compound & symmetry & case & theory & remark & result & measured \\
\hline
gallium aluminum nitride (GaAl2N3) & P-3m1, No. 164 & uniaxial strain ε = +2% along [11-20] & DFT-LDA & - & energy relative to the unstrained cell 5.130 meV/atom; uniaxial stress, positive in tension 9.614 GPa & - \\
Sn3Ge2C & I-4m2, No. 119 & - & LDA (VWN) & - & density of states within about 0.2 eV of the Fermi level 0.158 states/eV per atom & - \\
calcium hafnium niobium boride (CaHfNb2B8) & Immm, No. 71 & - & r2SCAN+SOC & - & volume 10 Å³/atom & - \\
Sc3Pd2Pt intermetallic & P4/mmm, No. 123 & - & DFT (PBEsol) & - & formation energy -1.0 eV/atom & - \\
PtRuAl2 & Fm-3m & - & DFT (PBEsol) & - & density of states within about 0.2 eV of the Fermi level 0.302 states/eV per atom; mean Fermi velocity 4.694 10⁵ m/s; shear modulus (Hill average) 95.20 GPa; Young's modulus (Hill average) 249.6 GPa; elastic constant C11 306.4 GPa; elastic constant C12 176.6 GPa & - \\
NbO-type tungsten mononitride & - & under biaxial strain of +1% in the (001) plane & DFT-LDA & - & volume 11 Å³/atom & unstrained WN (P-6m2): volume 10.23 Å³/atom (diffraction) \\
CuSnAsSb & R3m & - & SevenNet-l3i5 (machine-learned potential) & without LO-TO splitting & highest zone-center phonon frequency 211 cm-1 & - \\
ZnCd5S4Se2 & P3m1, No. 156 & - & PET-OMAD-S+D3(BJ) (machine-learned potential) & - & volume 24 Å³/atom & - \\